Simulation summary

1. ordered KSe₀.₅S₀.₅ (space group P6₃mc, hexagonal): r2SCAN theoretical minimum direct band gap 1.549 eV
2. ordered TiPtGe₀.₅Si₀.₅ (space group R3m, rhombohedral): LDA formation energy from the elements -0.96 eV atom⁻¹
3. HfGa₇ (space group Fm-3m, cubic): r2SCAN DOS within ~0.2 eV of EF 0.445 states/eV per atom
4. beta-zinc molybdate, -1.5% biaxial strain in the (100) plane: HSE06 lowest zone-center optical phonon frequency (negative if imaginary) 88.60 cm-1
5. zirconium molybdate (space group C2/m, monoclinic), +3.38% shear strain between [100] and [010]: HSE06+D3(BJ) theoretical minimum direct band gap 4.746 eV, energy relative to the unstrained structure 2.282 meV/atom, τ_shear 1.421 GPa
6. Ca₂Au₃Si (space group Pmm2, orthorhombic), on the lattice of Sr2Au3Si: r2SCAN mean nearest-neighbour (NN) spacing 2.781 Å, mean Ca-site bond distance (CN = 12) 3.355 Å
7. Rb3ClI2 (space group P-3m1): MACE-MPA-0 (machine-learned potential) elastic constant C44 8.05 GPa, νH 0.285, longitudinal sound velocity vl (polycrystalline) 2.379 km/s, polycrystalline shear wave velocity 1.304 km/s, θD^el 120.7 K
8. Ta₂W₄Mo (space group R-3m, rhombohedral): PET-MAD-S 1.6 (machine-learned potential) elastic constant C44 100.8 GPa, νH 0.287, longitudinal sound velocity vl (polycrystalline) 4.409 km/s, polycrystalline shear wave velocity 2.409 km/s, θD^el 314.6 K
9. Li₂HgSiS₂Se₂ (space group C2, monoclinic): r2SCAN lowest zone-center optical phonon frequency (negative if imaginary) 47.35 cm-1
10. SrZrSi₂O₇ (space group C2, monoclinic): r2SCAN cell volume per atom 12.9 A^3/atom; vs measured: SrZrSi2O7 (P21/c): volume 13.28 Å³/atom (295 K, diffraction)
11. epsilon-Au₃In, -1.5% biaxial strain in the (001) plane: r2SCAN maximum first-shell bond length around indium 3.057 Å, (001) out-of-plane strain 2.125 %
12. FePtCoNi₅ (space group P4/mmm, tetragonal): SevenNet-0 (machine-learned potential) Hill-averaged shear modulus GH 51.10 GPa, Young's modulus (Voigt–Reuss–Hill average) 141.9 GPa, elastic constant C11 255.1 GPa, elastic constant C12 197.8 GPa, elastic constant C13 197.3 GPa, elastic constant C33 227.8 GPa